PET-MAD-S 1.6+D3(BJ) (machine-learned potential) gives C₂₃H₂₅NO₄ (space group P1̄, No. 2) (at 1 GPa) a volume per atom of 9 Å^3/atom. In the lab, C23H25NO4 (P-1) at ambient pressure shows a volume of 9.66 Å³/atom (173 K, diffraction).

SCAN predicts that PtCoNb₆ (space group Pm3̄, No. 200) has a magnetization M of 0.1 μB per atom.

HSE06 hybrid DFT predicts that Sr2ZrPtO6 (space group I4/m) has a volume per atom of 13 Å^3/atom.

DFT (PBEsol) predicts that Co₅Ru₄ (space group I4/mmm, No. 139) has a volume per atom of 12 Å^3/atom.